DFT results

At the r2SCAN level, KN3 [R-3m, no. 166] shows a conduction-band effective mass of 1.05 m₀.

At the PBEsol level, ScLiS2 [R-3m, no. 166] shows a conduction-band effective mass of 0.53 m₀.

According to PBE, alpha-CaF2 (pressurized to 8 GPa) has a conduction-band effective mass of 0.56 m₀.

At the LDA level, B2AsSb [R3m] (at 4 GPa) shows a conduction-band effective mass of 0.30 m₀.

According to PBEsol, Ta2PbO6 [P-31m, no. 162] has a conduction-band effective mass of 0.89 m₀.

At the PBEsol+D3(BJ) level, NaN3 [R-3m, no. 166] (+3% uniaxial deformation along [11-20], cell otherwise fixed) shows a conduction-band effective mass of 1.47 m₀.

According to PBEsol, antiperovskite Ca3NBi [Pm-3m] has a conduction-band effective mass of 0.12 m₀.

At the PBE level, MgAl2O4 spinel [Fd-3m] shows a conduction-band effective mass of 0.37 m₀.

At the r2SCAN level, GaB2N2P [I-4m2, no. 119] (remark: doubtful) shows a conduction-band effective mass of 0.47 m₀.

According to LDA, KNaTe [P4/nmm] has a conduction-band effective mass of 0.21 m₀.

At the PBEsol level, ZrTi3Ni4Sn4 [P-43m] shows a conduction-band effective mass of 0.67 m₀.

According to TASK, rock-salt BaSe (-1.5% uniaxial deformation along [110], cell otherwise fixed) (remark: doubtful) has a conduction-band effective mass of 0.41 m₀.

Measurements on unstrained InP (zincblende, F-43m) find an electron mass of 0.077 m_e (300 K). At the PBE level, ZB InP (-1.5% [001] uniaxial strain) shows a conduction-band effective mass of 0.05 m₀.

At the MS2 level, elpasolite AgCs2SbCl6 (pressurized to 6 GPa) shows a conduction-band effective mass of 0.36 m₀.

In the lab, unstrained KTaO3 (perovskite, Pm-3m) shows an electron mass of 0.8 m_e (density-of-states, Seebeck coefficient). At the WC level, KTaO3 [Pm-3m] (-3.6% biaxial strain in the (001) plane, other dimensions held) shows a conduction-band effective mass of 0.37 m₀.

At the r2SCAN level, NbNaN2 [R-3m, no. 166] shows a conduction-band effective mass of 0.63 m₀.

At the PBEsol level, Al2InPAs2 [I-4m2, no. 119] ((001) plane strained biaxially by +1.5%) shows a conduction-band effective mass of 0.10 m₀.

At the PW91 level, AlInScN3 [P3m1, no. 156] shows a conduction-band effective mass of 0.54 m₀.

At the r2SCAN level, Al2GaAs2Sb [I-4m2, no. 119] shows a conduction-band effective mass of 0.19 m₀.

Experiment gives ZnSe (F-43m) an electron mass of 0.145 m_e (zincblende, 300 K). At the PBE level, zinc-blende ZnSe [F-43m] shows a conduction-band effective mass of 0.09 m₀.

At the LDA (VWN) level, Zn2CaP2 [P-3m1, no. 164] shows a conduction-band effective mass of 0.32 m₀.

As measured, Ga2CdS4 (I-4) has an electron mass of 0.19 m_e (single crystal, in the basal plane, 10 K, analysis of measured exciton spectra). According to TASK, defect chalcopyrite Ga2CdS4 [I-4, no. 82] has a conduction-band effective mass of 0.29 m₀.

According to PBEsol, SbPS4 [I-4, no. 82] has a conduction-band effective mass of 1.29 m₀.

According to mBJ, antifluorite Li2Te (+2.4% uniaxial deformation along [111], cell otherwise fixed) has a conduction-band effective mass of 0.40 m₀.